SG4 gives Al3PtSi2Y3 in #189 (remark: without LO-TO splitting) an ω_max(Γ) of 346 cm^-1. DFT-PBEsol predicts that Ag4Sb2Sr in #166 (+3% axial strain along [11-20] at fixed cross-section) (remark: without LO-TO splitting) has an ω_max(Γ) of 143 cm^-1. DFT-r2SCAN gives Ag2Ga2Se3Te in C2 (remark: without LO-TO splitting) an ω_max(Γ) of 234 cm^-1. DFT-r2SCAN predicts that AlGa4Sb5 in #119 (remark: without LO-TO splitting) has an ω_max(Γ) of 334 cm^-1. DFT-r2SCAN predicts that GaMgPd2 in #123 (remark: doubtful: it relaxed to a cell whose proportions differ from the given one's by over 8%; without LO-TO splitting) has an ω_max(Γ) of 285 cm^-1. DFT-HSE06 gives CCdSc3 in #221 (remark: without LO-TO splitting) an ω_max(Γ) of 409 cm^-1. DFT-HSE06 predicts that CHf2N3Ti2 in #99 (remark: without LO-TO splitting) has an ω_max(Γ) of 682 cm^-1. optB88-vdW gives magnesium boron nitride in #123 (remark: without LO-TO splitting) an ω_max(Γ) of 1721 cm^-1. DFT-PBEsol gives Cu2LaNi3 in #191 (+2.4% (0001) biaxial strain, out-of-plane dimension fixed) (remark: without LO-TO splitting) an ω_max(Γ) of 283 cm^-1. PET-OMat-S (machine-learned potential) gives NaSbTe2 in #160 (remark: without LO-TO splitting) an ω_max(Γ) of 163 cm^-1. MACE-MPA-0 (machine-learned potential) gives HfP2Zr3 in #107 (remark: without LO-TO splitting) an ω_max(Γ) of 307 cm^-1. MACE-MPA-0 (machine-learned potential) predicts that AgV3 in #223 (remark: without LO-TO splitting) has an ω_max(Γ) of 176 cm^-1. PET-MAD-S 1.6 (machine-learned potential) predicts that Rb2PdF2Br2 in Pmm2 (remark: without LO-TO splitting) has an ω_max(Γ) of 429 cm^-1. DFT-PBEsol gives CrB-type NbB in Cmcm (remark: without LO-TO splitting) an ω_max(Γ) of 618 cm^-1. DFT-PBEsol gives CdMg5Te6 in #157 (remark: without LO-TO splitting) an ω_max(Γ) of 258 cm^-1. MACE-MPA-0 (machine-learned potential) predicts that IrTa3 in #223 (remark: without LO-TO splitting) has an ω_max(Γ) of 205 cm^-1. DFT-PBEsol predicts that zirconium titanate in #5 (remark: without LO-TO splitting) has an ω_max(Γ) of 654 cm^-1. In experiments on ZrTiO4 (zirconium titanate, Zr/Ti disordered, Pbcn), the highest zone-centre phonon is 790 cm⁻¹ (powder, Raman spectroscopy). HSE06+D3(BJ) predicts that At6F3LaSc2 in #8 (remark: without LO-TO splitting) has an ω_max(Γ) of 299 cm^-1. MACE-MPA-0 (machine-learned potential) gives chalcopyrite AgGaS2 in I-42d (remark: without LO-TO splitting) an ω_max(Γ) of 325 cm^-1. As measured, it has a highest zone-centre phonon of 368.3 cm⁻¹ (E(TO) mode). DFT-r2SCAN predicts that AgBr5Ca2 in #15 (remark: without LO-TO splitting) has an ω_max(Γ) of 202 cm^-1. PET-MAD-S 1.6+D3(BJ) (machine-learned potential) gives Be4Te3Se in Amm2 (+1% biaxial strain in the (010) plane) (remark: without LO-TO splitting) an ω_max(Γ) of 517 cm^-1. DFT-PBEsol predicts that BCu3La in #221 (remark: without LO-TO splitting) has an ω_max(Γ) of 472 cm^-1. DFT-PBEsol predicts that Ag2SrZn2 in #139 (remark: without LO-TO splitting) has an ω_max(Γ) of 182 cm^-1. DFT-PBEsol gives TaWNb4 in Cmmm (remark: without LO-TO splitting) an ω_max(Γ) of 218 cm^-1. DFT-r2SCAN predicts that La4NiPt3Si4 in #5 (remark: without LO-TO splitting) has an ω_max(Γ) of 325 cm^-1. DFT-r2SCAN predicts that FHgK in #129 (remark: without LO-TO splitting) has an ω_max(Γ) of 231 cm^-1. DFT-PBEsol predicts that NaCl-type tin selenide (remark: doubtful; without LO-TO splitting) has an ω_max(Γ) of 38 cm^-1. r2SCAN+D3(BJ) predicts that Cl3IPt in #12 (-1.2% equibiaxial strain in (001)) (remark: without LO-TO splitting) has an ω_max(Γ) of 330 cm^-1. DFT-r2SCAN predicts that CoMoNb2 in #123 (+2.4% uniaxial deformation along [001]) (remark: without LO-TO splitting) has an ω_max(Γ) of 242 cm^-1. DFT-PBEsol predicts that WMo2 in Fd-3m (remark: without LO-TO splitting) has an ω_max(Γ) of 396 cm^-1. DFT-r2SCAN predicts that chalcopyrite lithium indium telluride in #122 (remark: without LO-TO splitting) has an ω_max(Γ) of 316 cm^-1. DFT-PBEsol gives rhombohedral indium oxide (+0.75% equibiaxial strain in (11-20)) (remark: without LO-TO splitting) an ω_max(Γ) of 582 cm^-1. Experiment gives In2O3 (R-3c) a highest zone-centre phonon of 590 cm⁻¹ (the highest Raman-active mode, of Eg symmetry, at room temperature, by Raman scattering, on a powder).